We ran HSE03 on Cu2Ag7 in No. 162 (pressurized to 12 GPa) and found that its mean atomic volume is 15 Å³ per atom.

When InGa2AlP2N2 in No. 3 (uniaxially strained by +1% along [010]) is calculated with GGA-PBEsol, the mean atomic volume is 16 Å³ per atom.

We ran PET-OMAD-S (machine-learned potential) on Hf2BiN in No. 160 and found that its mean atomic volume is 17 Å³ per atom.

We ran SevenNet-l3i5 (machine-learned potential) on A15 Nb3Au and found that its mean atomic volume is 18 Å³ per atom. Measurements on Nb3Au (Pm-3n) find a volume of 17.73 Å³/atom (diffraction).

We ran OFR2 on fct FePt (pressurized to 8 GPa) and found that its mean atomic volume is 13 Å³ per atom. Experiment gives FePt (P4/mmm) at ambient pressure a volume of 13.80 Å³/atom (diffraction).

We ran HSE on PdCl2 in Pa-3 and found that its mean atomic volume is 19 Å³ per atom. As measured, PdCl2 (Pnnm) has a volume of 23.33 Å³/atom (diffraction).

We ran r²SCAN on Zr3TiO8 in P-43m (-2.4% biaxial strain in the (001) plane) and found that its mean atomic volume is 11 Å³ per atom.

We ran r²SCAN+rVV10 on Ga2B2N3P in No. 160 and found that its mean atomic volume is 10 Å³ per atom.

We ran BEEF-vdW on RuPt3 in No. 129 and found that its mean atomic volume is 15 Å³ per atom.

When Hf2MoCo6Al3 in No. 123 is calculated with MACE-MPA-0 (machine-learned potential) (remark: doubtful: it relaxed to a cell whose proportions differ from the given one's by over 8%), the mean atomic volume is 13 Å³ per atom.

When YSiGe in No. 194 is calculated with r²SCAN+SOC, the mean atomic volume is 20 Å³ per atom.

We ran PET-OMat-S (machine-learned potential) on Tm3PbSi in Pm-3m and found that its mean atomic volume is 29 Å³ per atom.

When Fe6GaGe in No. 123 is calculated with MACE-MPA-0 (machine-learned potential), the mean atomic volume is 12 Å³ per atom.

When Cd3ZnS2Te2 in No. 160 ((0001)-plane biaxial strain: -1%) is calculated with r²SCAN, the mean atomic volume is 28 Å³ per atom.

When PtPd3Co4 in No. 139 is calculated with EAM (force field), the mean atomic volume is 13 Å³ per atom.

When scheelite-type ScVO4 ((001)-plane biaxial strain: -1%) is calculated with SevenNet-l3i5 (machine-learned potential), the mean atomic volume is 11 Å³ per atom. In experiments on unstrained ScVO4 (I41/amd), the volume is 11.79 Å³/atom (296 K, diffraction).

We ran GGA-PBEsol on Ni3Au in Pm-3m and found that its mean atomic volume is 12 Å³ per atom.

We ran PET-MAD-S 1.6 (machine-learned potential) on RuPtAl2 in No. 47 (ordering with P4/mmm symmetry, 33% of pairs unlike) and found that its mean atomic volume is 14 Å³ per atom.

When HfIrSb in No. 131 is calculated with optPBE-vdW, the mean atomic volume is 22 Å³ per atom.

When Li5SbO4 in No. 12 is calculated with r²SCAN, the mean atomic volume is 11 Å³ per atom.

When BaZnPb2 in No. 139 is calculated with GGA-PBEsol, the mean atomic volume is 29 Å³ per atom.

When Pt3In2 in No. 194 is calculated with SevenNet-l3i5 (machine-learned potential), the mean atomic volume is 19 Å³ per atom.

When C2H4Sb4 in No. 14 ((010)-plane biaxial strain: -1%) is calculated with rVV10, the mean atomic volume is 18 Å³ per atom.

We ran PET-OMat-S (machine-learned potential) on Hf2VNi3 in No. 166 and found that its mean atomic volume is 14 Å³ per atom.